Simulation summary

LiAlMo4O8 (F-43m)
functional: r2SCAN+U
formation enthalpy: -1.96 eV/atom

Mg4Co2TiO8 (I4/mmm)
functional: r2SCAN+U
calculated smallest direct band-gap energy Eg,dir: 3.15 eV

UO3·H2O (Cc), treated as non-magnetic
functional: r2SCAN+rVV10
mean atomic volume: 10.3 Å³/atom
lab value: UH2O4 (Pbca): volume = 12.59 Å³/atom (diffraction)

MoBe22 (Fd-3m)
functional: r²SCAN
net magnetization: 0.00 μB per atom